Simulation summary

Task: estimate the PBE result for B substituting for Si (site 4 of 9) in Sn5Si9 (Cm) (1 in 27).
Answer: cell parameter a 7.160 Å, unit cell dimension b 4.133 Å, lattice constant c 23.90 Å, mean dopant-site bond length (CN = 4) 2.238 Å and ΔV_atom/V_atom -2.088 %

Q: What does r2SCAN give for Zn replacing In in LiIn3 (Pm-3m, #221) (1 in 24)?
A: The cell parameter a is 4.482 Å, the mean dopant-site bond length (CN = 12) is 3.097 Å and the ΔV_atom/V_atom is -1.930 %.

Task: estimate the PBE result for F replacing O in B4 ZnO (1 in 18).
Answer: cell parameter a 3.296 Å, lattice constant c 5.334 Å, mean dopant-site bond length (CN = 4) 2.214 Å and ΔV_atom/V_atom 1.778 %

Task: estimate the PBEsol result for Ga3P2As (Cmc21).
Answer: cell parameter a 3.885 Å, unit cell dimension b 20.17 Å, lattice constant c 6.397 Å, density ρ 4.585 g/cc, ⟨dNN⟩ 2.366 Å and separation of the closest pair of atoms 2.352 Å

Q: What does PBEsol give for Se replacing Cl (site 4 of 4) in Ba2Zr6BCl17 (I4/m, #87) (1 in 17)?
A: The cell parameter a is 11.48 Å, the lattice constant c is 9.962 Å, the mean dopant-site bond length (CN = 2) is 2.596 Å and the ΔV_atom/V_atom is 0.731 %.

Task: estimate the r2SCAN+rVV10 result for ordered W0.5Mo0.5Te2 (P-6m2, #187).
Answer: cell parameter a 3.546 Å and lattice constant c 14.22 Å

Q: What does PBEsol give for Mo replacing Al (site 3 of 3) in ordered Al1.5Ga0.5O3 (R3, #146) (1 in 12)?
A: The cell parameter a is 4.871 Å, the lattice constant c is 13.24 Å, the mean dopant-site bond length (CN = 6) is 2.070 Å and the ΔV_atom/V_atom is 2.550 %.

Task: estimate the rev-vdW-DF2 result for WO2 (P6_3/mmc, #194).
Answer: cell parameter a 2.832 Å, lattice constant c 10.04 Å, density ρ 10.28 g/cc, ⟨dNN⟩ 2.051 Å and average interlayer distance d 5.020 Å
In experiments on WO2 (P21/c), the density is 10.8 g/cm³.

Q: What does PBE give for ZrNiSi2 (Pmn21)?
A: The cell parameter a is 3.881 Å, the unit cell dimension b is 5.715 Å, the lattice constant c is 5.227 Å, the density ρ is 5.904 g/cc, the ⟨dNN⟩ is 2.467 Å and the separation of the closest pair of atoms is 2.368 Å.

Q: What does PBEsol give for In replacing Zn in TiPdZn2 (P4/mmm, #123) (12.5% In)?
A: The cell parameter a is 3.042 Å, the lattice constant c is 6.411 Å, the mean dopant-site bond length (CN = 13) is 2.868 Å and the ΔV_atom/V_atom is 3.044 %.

Task: estimate the rev-vdW-DF2 result for ordered Sn0.2Ge0.8S0.2Te0.8 (Cm, #8).
Answer: cell parameter a 7.261 Å, unit cell dimension b 4.192 Å and lattice constant c 17.95 Å

Q: What does PBEsol give for HfZrO4 (I41/a)?
A: The cell parameter a is 5.048 Å, the lattice constant c is 10.31 Å, the density ρ is 8.439 g/cc, the ⟨dNN⟩ is 2.060 Å and the separation of the closest pair of atoms is 2.056 Å.

Q: What does LDA give for LaN (Fm-3m)?
A: The cell parameter a is 5.217 Å, the density ρ is 7.155 g/cc, the ⟨dNN⟩ is 2.608 Å and the average bond length from La to its 6 closest atoms is 2.608 Å.
As measured, LaN (Fm-3m) has a = 5.301 Å (NaCl type) and a density of 6.73 g/cm³.

Q: What does PBE give for P replacing C in Si4C3Ge (P-43m, #215) (1 in 12)?
A: The cell parameter a is 4.747 Å, the mean dopant-site bond length (CN = 4) is 2.296 Å and the ΔV_atom/V_atom is 3.128 %.

Q: What does PBEsol give for rock-salt GdN?
A: The cell parameter a is 4.925 Å, the density ρ is 9.524 g/cc, the ⟨dNN⟩ is 2.462 Å and the separation of the closest pair of atoms is 2.462 Å.
In the lab, GdN (Fm-3m) shows a = 4.98 Å (rocksalt) and a density of 9.1 g/cm³ (NaCl type).

Q: What does PBE+D3(BJ) give for ZrSnS4 (P2/m)?
A: The cell parameter a is 5.706 Å, the unit cell dimension b is 3.639 Å, the lattice constant c is 6.404 Å, the density ρ is 4.226 g/cc, the ⟨dNN⟩ is 2.555 Å and the ∠(a, c) of the conventional cell is 91.97 °.

Q: What does r2SCAN give for Cu2HfP2 (P-3m1, #164)?
A: The cell parameter a is 3.779 Å and the lattice constant c is 6.130 Å.
Experiment gives it a = 3.799, c = 6.16 Å (powder).

Task: estimate the PBEsol result for In replacing Cd (site 1 of 2) in CaCd2Zn5O8 (P3m1, #156) (16.7% In).
Answer: cell parameter a 3.366 Å, lattice constant c 21.92 Å, mean dopant-site bond length (CN = 4) 2.079 Å and ΔV_atom/V_atom 0.283 %

Q: What does r2SCAN give for Bi replacing Sn (next to 4 Si) in SnGeSi (P3m1, #156) (1 in 8)?
A: The cell parameter a is 4.190 Å, the lattice constant c is 10.29 Å, the mean dopant-site bond length (CN = 4) is 2.704 Å and the ΔV_atom/V_atom is 1.357 %.

Task: estimate the PBEsol result for Ga replacing Ge (next to 2 S and 2 Se) in ordered GeS0.5Se1.5 (C2, #5) (1 in 12).
Answer: cell parameter a 7.972 Å, unit cell dimension b 9.655 Å, lattice constant c 7.944 Å, mean dopant-site bond length (CN = 4) 2.364 Å and ΔV_atom/V_atom -1.971 %

Q: What does r2SCAN give for Se replacing Te in Li2ZrTeO6 (R3, #146) (1 in 4)?
A: The cell parameter a is 5.132 Å, the lattice constant c is 13.79 Å, the mean dopant-site bond length (CN = 6) is 1.818 Å and the ΔV_atom/V_atom is -1.871 %.

Q: What does PBE give for Li replacing Zn in NaZnP (P4/nmm, #129) (under +3% of biaxial strain in the (001) plane, 1 in 8)?
A: The cell parameter a is 4.190 Å, the lattice constant c is 6.786 Å, the mean dopant-site bond length (CN = 4) is 2.563 Å and the ΔV_atom/V_atom is -0.089 %.

Task: estimate the PBEsol result for Al replacing In (site 2 of 3) in In3Ga4P7 (P1, #1) (1 in 6).
Answer: cell parameter a 3.950 Å, unit cell dimension b 6.841 Å, lattice constant c 11.89 Å, mean dopant-site bond length (CN = 4) 2.375 Å and ΔV_atom/V_atom -1.641 %

Q: What does PBEsol give for Co7Cu3 (Amm2, #38)?
A: The cell parameter a is 4.010 Å, the unit cell dimension b is 2.454 Å and the lattice constant c is 21.64 Å.

Q: What does PBEsol give for a (001)-oriented slab of PbF2 (about 8 Å thick)?
A: The cell parameter a is 3.857 Å, the unit cell dimension b is 6.395 Å, the ⟨dNN⟩ is 2.350 Å and the vertical height h between the lowest and highest atoms is 5.883 Å.

Q: What does PBEsol give for Ca3SnH2 (Cmcm)?
A: The cell parameter a is 8.743 Å, the unit cell dimension b is 11.21 Å and the lattice constant c is 5.210 Å.
When Ca3SnH2 (Cmcm) is measured, a = 8.866, b = 11.371, c = 5.22 Å (296 K, diffraction, on the paper's own axes).

Q: What does PBEsol give for IrPd2NiSi2 (P3m1, #156)?
A: The cell parameter a is 3.974 Å, the lattice constant c is 6.032 Å, the density ρ is 10.47 g/cc, the ⟨dNN⟩ is 2.391 Å and the separation of the closest pair of atoms is 2.321 Å.

Q: What does PBE give for Li3YBi2 (P-3m1, #164)?
A: The cell parameter a is 4.654 Å and the lattice constant c is 7.287 Å.

Q: What does PBEsol give for Sb (C2/m) (under +0.75% of biaxial strain in the (11-20) plane)?
A: The cell parameter a is 7.527 Å, the unit cell dimension b is 4.314 Å and the lattice constant c is 4.474 Å.

Q: What does PBEsol give for MnFeB2 (Pmn2_1, #31)?
A: The cell parameter a is 2.955 Å, the unit cell dimension b is 5.313 Å, the lattice constant c is 4.028 Å, the density ρ is 6.953 g/cc, the ⟨dNN⟩ is 1.961 Å and the separation of the closest pair of atoms is 1.797 Å.

Task: estimate the PBE result for C replacing Ge in Ge2Si5 (Imma, #74) (12.5% C).
Answer: cell parameter a 3.868 Å, unit cell dimension b 27.02 Å, lattice constant c 5.451 Å, mean dopant-site bond length (CN = 4) 2.062 Å and ΔV_atom/V_atom -4.415 %

Task: estimate the r2SCAN+rVV10 result for In replacing Sn in SnBiSbTe4 (C2/m, #12) (1 in 6).
Answer: cell parameter a 7.578 Å, unit cell dimension b 4.370 Å, lattice constant c 28.05 Å, mean dopant-site bond length (CN = 6) 3.124 Å and ΔV_atom/V_atom -0.737 %